[DFT-PBEsol] Ga2TaNbO8 in Cmmm, at 6 GPa: bulk modulus = 238 GPa
[DFT (r2SCAN)] monoclinic FePdSe4 in P21/c, no. 14: bulk modulus = 106 GPa
[DFT-PBEsol] ZnAl2O4 in P-42m: bulk modulus = 119 GPa; vs experimental value: ZnAl2O4 (normal spinel, Fd-3m): bulk modulus 201.7 GPa (high-pressure powder X-ray diffraction)
[MACE-MPA-0 (machine-learned potential)] Cu2MgGeS2Se2 in C2: bulk modulus = 62 GPa